Simulation summary

- Hf2O in P-3m1, No. 164: HSE06 hybrid DFT (remark: doubtful: it includes the strain energy of another functional's geometry) formation enthalpy -1.83 eV/atom
- argutite (germanium dioxide): SevenNet-0 (machine-learned potential) mean atomic volume 9.7 Å3/atom; vs observed: volume = 9.23 Å³/atom (diffraction)